{"formula": "tetragonal Ag₂ZnPbTe₄ (silver zinc lead telluride)", "sg": "I-42m", "case": "at p = 3 GPa", "xc": "hybrid DFT (HSE06)", "computed bandgap [eV]": 0.00}
{"formula": "cubic intermetallic VMo₃", "sg": "Fm-3m", "xc": "hybrid DFT (HSE06)", "remark": "doubtful: it includes the strain energy of another functional's geometry", "formation energy [eV atom⁻¹]": -0.11}
{"formula": "tetragonal intermetallic V₂Ir₃Ga", "sg": "P4/mmm", "xc": "DFT (r2SCAN)", "formation energy [eV atom⁻¹]": -0.54}
{"formula": "orthorhombic intermetallic CaLaPdCu", "sg": "Amm2", "xc": "DFT (r2SCAN)", "volume per atom [Å3/atom]": 24.5}
{"formula": "hexagonal ZrV₃B₈ (zirconium vanadium boride)", "sg": "P6/mmm", "xc": "hybrid DFT (HSE06)", "DOS within ~0.4 eV of EF [states/eV per atom]": 0.270}
{"formula": "monoclinic MoSSe", "sg": "Cm", "case": "+2.25% equibiaxial strain in (100)", "measured": "MoSSe (Janus 2H-type monolayer, P3m1): highest zone-centre phonon = 444 cm⁻¹ (monolayer, 10 K, Raman)", "xc": "GFN1-xTB (tight binding)", "remark": "doubtful: it relaxed to a cell whose proportions differ from the given one's by over 8%; without LO-TO splitting", "ω_max(Γ) [cm-1]": 358}
{"formula": "trigonal PbHgSnS₃ (lead mercury tin sulfide)", "sg": "P3m1", "xc": "hybrid DFT (HSE06)", "remark": "doubtful: it includes the strain energy of another functional's geometry", "formation energy [eV atom⁻¹]": -0.28}
{"formula": "rhombohedral BiAu₃La₃SbPH₃", "sg": "R3", "xc": "SevenNet-0+D3(BJ) (machine-learned potential)", "volume per atom [Å3/atom]": 19.6}
{"formula": "triclinic ordered Zn₀.₅Cd₀.₅AlBr₄", "sg": "P1", "xc": "SevenNet-l3i5+D3(BJ) (machine-learned potential)", "modulus of rigidity (Hill average) [GPa]": 5.52, "E_VRH [GPa]": 13.55, "isotropic Poisson ratio (VRH)": 0.227}
{"formula": "trigonal NiS₂ (nickel sulfide)", "sg": "P-3m1", "case": "keeping the NiSe₂ lattice", "xc": "r²SCAN+rVV10", "lowest Γ-point phonon frequency excluding acoustic modes (imaginary reported as negative) [cm-1]": 215.1}
{"formula": "orthorhombic KCuTe (potassium copper telluride)", "sg": "Cmcm", "xc": "N12", "hole eff. mass (directional harmonic avg.) [m0]": 1.010}
{"formula": "tetragonal ordered Hf₀.₅Ti₀.₅N", "sg": "I4₁/amd", "xc": "DFT (PBEsol)", "single-crystal elastic constant C33 [GPa]": 598.8, "single-crystal elastic constant C44 [GPa]": 142.2, "isotropic Poisson ratio (VRH)": 0.239, "longitudinal wave velocity of the polycrystalline aggregate [km s⁻¹]": 7.194, "transverse wave speed cT in a polycrystalline solid [km s⁻¹]": 4.215, "Debye characteristic temperature from elastic data [K]": 636.3}
{"formula": "tetragonal ordered BeS₀.₅Se₀.₅", "sg": "I-42d", "xc": "DFT (PBEsol)", "remark": "without LO-TO splitting", "ω_max(Γ) [cm-1]": 636}
{"formula": "cubic VNiSb (vanadium nickel antimonide)", "sg": "F-43m", "case": "at p = 2.5 GPa", "xc": "hybrid DFT (HSE06)", "remark": "doubtful: the result may have an error that comes from the set-up or the analysis", "lowest Γ-point phonon frequency excluding acoustic modes (imaginary reported as negative) [cm-1]": -370.6}
{"formula": "tetragonal intermetallic AgInSn₂", "sg": "P4/mmm", "xc": "BLYP", "formation energy [eV atom⁻¹]": 0.13}
{"formula": "KLiSe", "sg": "P-6m2", "case": "on the lattice of KLiS", "xc": "QSGW", "computed minimum direct band gap [eV]": 4.794}
{"formula": "tetragonal Sr₂SnAgN (strontium tin silver nitride)", "sg": "P4/mmm", "xc": "r²SCAN+SOC", "DOS within ~0.2 eV of EF [states/eV per atom]": 0.522}
{"formula": "V2AgCu", "sg": "P4mm", "xc": "DFT (PBEsol)", "lowest Γ-point phonon frequency excluding acoustic modes (imaginary reported as negative) [cm-1]": 150.7, "phonon-limited basal-plane resistivity at 300 K [uOhm cm]": 49.13, "ρc (phonon-limited, 300 K) [uOhm cm]": 75.11, "electron-phonon coupling strength λ": 1.008, "electron mean free path (EMFP) at 300 K [nm]": 1.818}
{"formula": "Si4GeSn3", "sg": "Amm2", "xc": "MACE-MPA-0 (machine-learned potential)", "formation energy [eV atom⁻¹]": 0.13}
{"formula": "orthorhombic ordered In₀.₆Ga₀.₄N", "sg": "Imm2", "xc": "DFT (r2SCAN)", "formation energy [eV atom⁻¹]": -0.27}
{"formula": "cubic intermetallic LiAgPtSn", "sg": "F-43m", "xc": "DFT-LDA", "bulk modulus B [GPa]": 126}
{"formula": "Ga4Te3Se3", "sg": "P1", "xc": "HISS", "computed minimum direct band gap [eV]": 2.462}
{"formula": "orthorhombic ordered Hf₁.₅ZrTi₀.₅Sn", "sg": "Fmmm", "xc": "r²SCAN+SOC", "DOS within ~0.4 eV of EF [states/eV per atom]": 1.054, "enthalpy of mixing ΔH_mix from the I4/mmm end members Zr₅TiSn₂ and Hf₅TiSn₂ [meV atom⁻¹]": -0.282}
{"formula": "orthorhombic SO₂", "sg": "Aea2", "xc": "GW (G₀W₀@HSE06)", "computed bandgap [eV]": 6.90}